Computed values

- Sn2C (tin carbide) (space group Fm-3m, no. 225): PET-MAD-S 1.6 (machine-learned potential) volume 20.2 Å³/atom
- LiCd2AlTe4 (lithium cadmium aluminum telluride) (space group I-42m, no. 121): PBEsol elastic Debye temperature 171.5 K
- VMo3 intermetallic (space group Fm-3m, no. 225), 5 GPa: optB88-vdW volume 15.0 Å³/atom
- Ga2Al4P5As (space group P3m1, no. 156), -4.5% (0001) biaxial strain: GFN1-xTB (tight binding) volume 20.4 Å³/atom
- Ta4WC4 (space group I4/m): MACE-MPA-0 (machine-learned potential) (remark: without LO-TO splitting) highest zone-center phonon 648 cm-1
- Hf3W2Se9Te (space group P3m1, no. 156): MS-B86bl density of states within about 0.4 eV of the Fermi level 0.267 states/eV per atom
- Mn2CrIr2CuGa2 (space group P-4m2, no. 115): PBEsol (remark: doubtful) density of states within about 0.2 eV of the Fermi level 0.558 states/eV per atom, spin polarisation near the Fermi level 34.54 %, largest spin moment on one atom 2.988 μB
- Sr2Ru2CP2 (space group C2/m, no. 12): r2SCAN theoretical band gap 0.00 eV
- TaNi5 intermetallic (space group F-43m, no. 216): EAM (force field) volume 11.9 Å³/atom
- NaSrHfBiO6 (space group F-43m, no. 216): PBEsol theoretical smallest direct gap 1.717 eV
- Cr2N (chromium nitride) (space group Pbcn, no. 60): HSE06 volume 9.2 Å³/atom [measured: Cr2N (P-31m): volume 9.97 Å³/atom (diffraction)]
- AgVF6 (silver vanadium fluoride) (space group R-3, no. 148): PBEsol (remark: doubtful) mean electronic relative permittivity 5.691, long-wavelength refractive index (mean over directions) 2.386